At the DFT-r2SCAN level, ZrAs2O7 (C2/c) (remark: without LO-TO splitting) shows an ω_max(Γ) of 1017 cm⁻¹. According to DFT-r2SCAN, Ca4GdO(BO3)3 (Cm) (remark: without LO-TO splitting) has an ω_max(Γ) of 1352 cm⁻¹. According to r²SCAN+U, LaCuFeO4(O2) (P1) (remark: without LO-TO splitting) has an ω_max(Γ) of 1180 cm⁻¹. At the DFT-r2SCAN level, double perovskite Sr2GdSbO6 (remark: without LO-TO splitting) shows an ω_max(Γ) of 729 cm⁻¹. At the DFT-r2SCAN level, BiNiON (P4/nmm) (remark: has imaginary modes; without LO-TO splitting) shows an ω_max(Γ) of 472 cm⁻¹. At the r²SCAN+rVV10 level, Ca[B(OH)4]2 (P-1) (remark: without LO-TO splitting) shows an ω_max(Γ) of 3752 cm⁻¹. At the DFT-r2SCAN level, AgScF5 (Immm) (remark: has imaginary modes; without LO-TO splitting) shows an ω_max(Γ) of 574 cm⁻¹. According to DFT-r2SCAN, LiSrP (P63/mmc) (remark: without LO-TO splitting) has an ω_max(Γ) of 409 cm⁻¹. According to r²SCAN+rVV10, Ca2AsI (R-3m) (remark: without LO-TO splitting) has an ω_max(Γ) of 236 cm⁻¹. At the r²SCAN+rVV10 level, SrAu2SiSe4 (I222) (remark: without LO-TO splitting) shows an ω_max(Γ) of 413 cm⁻¹. According to DFT-r2SCAN, Ba3Ca2Ge2N6 (C2/c) (remark: without LO-TO splitting) has an ω_max(Γ) of 721 cm⁻¹. According to r²SCAN+rVV10, chalcopyrite LiInSe2 (I-42d) (remark: without LO-TO splitting) has an ω_max(Γ) of 359 cm⁻¹. At the DFT-r2SCAN level, MgZnS2 (P3m1) (remark: without LO-TO splitting) shows an ω_max(Γ) of 366 cm⁻¹. According to DFT-r2SCAN, AgRh(PO4)2 (P-1) (remark: without LO-TO splitting) has an ω_max(Γ) of 1100 cm⁻¹. According to r²SCAN+U, MgMn3O7 (R-3) (remark: without LO-TO splitting) has an ω_max(Γ) of 712 cm⁻¹. According to DFT-r2SCAN, Hf5S8 (R-3m) (remark: has imaginary modes; without LO-TO splitting) has an ω_max(Γ) of 398 cm⁻¹. According to DFT-r2SCAN, Sr6Al7O16 (I-43d) (remark: without LO-TO splitting) has an ω_max(Γ) of 893 cm⁻¹. Experimentally, TmMnO3 (Pnma) has a highest zone-centre phonon of 619 cm⁻¹ (polycrystal, 295 K, Raman scattering). At the r²SCAN+U level, TmMnO3 (Pnma) (remark: without LO-TO splitting) shows an ω_max(Γ) of 626 cm⁻¹. At the DFT-r2SCAN level, Na2Mo3Te3O16 (C2) (remark: without LO-TO splitting) shows an ω_max(Γ) of 945 cm⁻¹. According to DFT-r2SCAN, ordered BaHf0.5Ti0.5S3 (Fm-3m) (remark: has imaginary modes; without LO-TO splitting) has an ω_max(Γ) of 453 cm⁻¹. Measurements on Lu2O3 (Ia-3) find a highest zone-centre phonon of 612 cm⁻¹ (Raman). According to DFT-r2SCAN, Lu2O3 (R-3c) (remark: without LO-TO splitting) has an ω_max(Γ) of 615 cm⁻¹. At the DFT-r2SCAN level, VO(PO4) (C2/c) (remark: has imaginary modes; without LO-TO splitting) shows an ω_max(Γ) of 1110 cm⁻¹. At the DFT-r2SCAN level, Ti6Ir7Al16 (Fm-3m) (remark: has imaginary modes; without LO-TO splitting) shows an ω_max(Γ) of 413 cm⁻¹. At the DFT-r2SCAN level, Er3Au3Sb4 (I-43d) (remark: without LO-TO splitting) shows an ω_max(Γ) of 178 cm⁻¹.